Simulation summary

## Zr2V2S3Se5, sheet
DFT (LDA) results
magnetization M: 0.08 μB/atom

## CuAl2-type iron distannide, (101) slab, 10.2 Å thick
DFT (r2SCAN) results
remark: not the ground state
magnetization M: 0.73 μB/atom

## Dy2TaNbO8 (#3)
DFT-PBEsol results
magnetization M: 0.83 μB/atom

## tetragonal molybdenum dioxide, (001) slab, 7.9 Å thick
DFT-PBE results
remark: doubtful: the cells may differ in a second way, such as a distortion that only some of them made, so their differences needn't come from the stated change
magnetization M: 0.00 μB/atom

## FeCo (#221)
PW91 results
magnetization M: 2.22 μB/atom
experiment: saturation moment per atom = 2.4 μB (nearly complete atomic order)

## CrPt3Se8, sheet
DFT (r2SCAN) results
remark: not the ground state
magnetization M: 0.20 μB/atom

## MnFe2Ni (#123), (110) slab, 3.4 Å thick
DFT (LDA) results
magnetization M: 2.22 μB/atom

## MnFeS2O8 (#12)
DFT-PBE results
magnetization M: 0.75 μB/atom

## Ba2NiWO6 (Fm-3m)
PBEsol0 results
magnetization M: 0.20 μB/atom

## PbBiFeTiO6 (#44)
DFT (r2SCAN) results
magnetization M: 0.50 μB/atom

## FeNiO2 (#123)
revTPSS results
magnetization M: 1.50 μB/atom

## manganese(II) oxide, (110) film, ~9 Å thick, outermost Mn replaced by Co
DFT-PBEsol results
magnetization M: 1.86 μB/atom

## hcp nickel, (0001) slab, 16.1 Å thick
DFT (r2SCAN) results
remark: doubtful: the cells may be in different spin or electronic states, so their differences needn't come from the stated change
magnetization M: 0.75 μB/atom

## TiCrN2 (#123)
DFT-PBEsol results
magnetization M: 0.59 μB/atom

## CoRu (#166), (11-20) slab, 6.4 Å thick
DFT (LDA) results
magnetization M: 0.61 μB/atom

## Fe3Si (Pm-3m)
DFT-PBE results
magnetization M: 1.56 μB/atom
experiment: Fe3Si (Fm-3m): saturation moment per atom = 1.2 μB (saturation magnetization)

## MnBi2Te4 (#166)
r2SCAN+D3(BJ) results
magnetization M: 0.71 μB/atom

## MoNiSi (#216), (110) slab, 9.9 Å thick
AM05 results
magnetization M: 0.23 μB/atom

## Ni2Cl3Br (#12)
rev-vdW-DF2 results
magnetization M: 0.67 μB/atom

## Co4Cu (#71)
DFT (r2SCAN) results
magnetization M: 1.43 μB/atom

## NiAu (#166), (10-10) slab, 4.1 Å thick
DFT-PBE results
magnetization M: 0.37 μB/atom

## Ta3Hf2MnSb2 (#6)
DFT-PBE results
magnetization M: 0.12 μB/atom

## Ge2WCrTe6 (#146), sheet, 1 monolayer
PBE+D3(BJ) results
remark: doubtful
magnetization M: 0.27 μB/atom

## RbFe2As2 (#139), (101) slab, 7.2 Å thick
DFT-PBEsol results
magnetization M: 0.63 μB/atom